{"compound": "monoclinic BeThN2", "space_group": "#14", "method": "HSE06", "computed energy gap [eV]": 3.33}
{"compound": "rhombohedral Ge2O3", "space_group": "#167", "method": "r2SCAN", "computed energy gap [eV]": 2.79}
{"compound": "trigonal WTeSe", "space_group": "#159", "method": "HSE06", "computed energy gap [eV]": 1.59}
{"compound": "monoclinic KSiH3S", "space_group": "#14", "method": "HSE06", "computed energy gap [eV]": 4.81}
{"compound": "(As4S5)(S8)3", "space_group": "P1", "method": "HSE06", "computed energy gap [eV]": 3.19}
{"compound": "monoclinic Hg3Ti5Br10", "space_group": "#11", "method": "HSE06", "computed energy gap [eV]": 0.64}
{"compound": "trigonal Ta6CN2", "space_group": "#162", "method": "r2SCAN", "computed energy gap [eV]": 0.00}
{"compound": "triclinic Zn11PdTe8Se4", "space_group": "#1", "method": "HSE06", "computed energy gap [eV]": 0.25}
{"compound": "orthorhombic MgBeTe2", "space_group": "#29", "method": "HSE06", "computed energy gap [eV]": 3.10}
{"compound": "monoclinic lanthanum niobate", "space_group": "#14", "method": "HSE06", "computed energy gap [eV]": 4.91, "measured": "LaNbO4 (C2/c): optical gap = 4.35 eV (from a fit that allows for excitons, at an unstated temperature, by diffuse reflectance, on a powder)"}
{"compound": "monoclinic LiMg3Ga3Te8", "space_group": "#7", "method": "r2SCAN", "computed energy gap [eV]": 1.98}
{"compound": "orthorhombic Ca3Sn2O7", "space_group": "#36", "method": "HSE06", "computed energy gap [eV]": 4.49}
{"compound": "triclinic Sr4Ce4O11(O2)", "space_group": "#1", "method": "r2SCAN", "computed energy gap [eV]": 2.26}
{"compound": "monoclinic Gd8RhTa7O32", "space_group": "#5", "method": "HSE06", "computed energy gap [eV]": 2.01}
{"compound": "tetragonal barium orthotitanate", "space_group": "#139", "method": "an optimally tuned hybrid with spin-orbit coupling", "computed energy gap [eV]": 3.65}
{"compound": "triclinic CaNiVO5", "space_group": "#2", "method": "r²SCAN+U", "computed energy gap [eV]": 0.00}
{"compound": "trigonal KLaMg4Zn12N12", "space_group": "#149", "method": "r²SCANh", "computed energy gap [eV]": 1.43}
{"compound": "tetragonal Bi4Cu8O4S7", "space_group": "#139", "method": "r²SCAN+rVV10", "computed energy gap [eV]": 0.00}
{"compound": "tetragonal TiSn2O4", "space_group": "#135", "method": "HSE06", "computed energy gap [eV]": 1.95, "measured": "band gap = 1.5 eV (powder, surface photovoltage spectroscopy)"}
{"compound": "orthorhombic Ta5NbIr4Pt2Al4Sb2", "space_group": "#38", "method": "r2SCAN", "computed energy gap [eV]": 0.00}
{"compound": "hexagonal Ge2MoN4", "space_group": "#194", "method": "HSE06", "computed energy gap [eV]": 1.52}
{"compound": "orthorhombic Sr2Si5N8", "space_group": "#31", "method": "HSE06", "computed energy gap [eV]": 4.49, "measured": "band gap = 4.68 eV (orthorhombic, powder, diffuse reflection spectroscopy)"}
{"compound": "Ac2Sn2O7", "space_group": "Fd-3m", "method": "DD-r²SCANH with spin-orbit coupling", "computed energy gap [eV]": 4.85}
{"compound": "KAg11Hg6Ge6S24", "space_group": "P1", "system": "no spin", "method": "r²SCANh", "computed energy gap [eV]": 1.67}
{"compound": "hexagonal gadolinia", "space_group": "#186", "method": "HSE06", "computed energy gap [eV]": 5.28, "measured": "Gd2O3 (Ia-3): band gap = 5.6 eV"}
{"compound": "monoclinic Y4Bi2O11", "space_group": "#5", "method": "HSE06", "computed energy gap [eV]": 2.26}
{"compound": "pseudowollastonite-type SrGeO3", "space_group": "C2/c", "method": "HSE06", "computed energy gap [eV]": 5.29, "measured": "band gap = 5.2 eV (optical transmission)"}
{"compound": "orthorhombic PbCdBr4", "space_group": "#19", "method": "r²SCAN+rVV10", "computed energy gap [eV]": 3.29}
{"compound": "triclinic Ag16Hg7PdGe8S32", "space_group": "#1", "method": "r²SCANh", "computed energy gap [eV]": 1.01}
{"compound": "triclinic Mg10V2O13", "space_group": "#2", "method": "HSE06", "computed energy gap [eV]": 3.10}
{"compound": "Cu2HgSiSeS3", "space_group": "Cm", "method": "DD-r²SCANH with spin-orbit coupling", "computed energy gap [eV]": 1.29}
{"compound": "rhombohedral CaMgHf2N4", "space_group": "#166", "method": "HSE06", "computed energy gap [eV]": 1.76}